DFT results

Compound & Symmetry & System & Functional & Remark & Result & experiment \\
\hline
LiCaLaWO6 & P21 & - & r2SCAN+U, scaled to measurement & - & photoluminescence (PL) emission energy of divalent manganese from r2SCAN with a Hubbard U correction 1.97 eV & - \\
Cs2BaSrI6 & P21/c & - & r2SCAN meta-GGA & - & formation enthalpy -1.93 eV/atom & - \\
SrCa$_{2}$O$_{3}$ & P$\bar{3}$m1 & - & a hybrid's calculation of manganese's light (HSE06 ΔSCF on r2SCAN+U's structure, scaled to measurement) & - & Mn²⁺ emission energy 2.16 eV & - \\
ScAu2Al & Fm-3m & - & r2SCAN meta-GGA & - & density 11.01 g cm⁻³; E$_{compound}$ − E$_{competing}$ phases 30 meV/atom; cohesive energy of the solid 4.35 eV/atom; electronic density of states at the Fermi level N(E$_{F}$) 0.44 per eV per atom & - \\
BaCdO2 & Pnma & (101) surface & r2SCAN meta-GGA & - & IP 3.09 eV & - \\
Ca$_{2}$Mg$_{4}$P$_{3}$Cl$_{3}$ & P$\bar{3}$ & - & HSE06 hybrid DFT & - & formation enthalpy -1.48 eV/atom & - \\
LiSrYMg$_{3}$N$_{4}$ & P2$_{1}$/m & - & HSE06 hybrid DFT & - & calculated bandgap 2.95 eV & - \\
CsCu6O8 & P4/m & - & r2SCAN meta-GGA & - & formation enthalpy -0.78 eV/atom & - \\
c-Zr$_{3}$N$_{4}$ & - & - & r2SCAN meta-GGA & - & B$_{0}$ 194 GPa & bulk modulus 219 GPa (cubic (c-Zr3N4)) \\
K$_{4}$ZnO$_{3}$ (001) & Cc & - & r2SCAN meta-GGA & - & surface formation energy 0.35 J m⁻² & - \\
YZrRh$_{2}$ (110) & Fm$\bar{3}$m & - & r2SCAN meta-GGA & - & workfunction 3.59 eV & - \\
Nb$_{4}$WSb$_{4}$O$_{19}$ (001) & Cc & - & r2SCAN meta-GGA & may be polar & surface formation energy 0.83 J m⁻² & - \\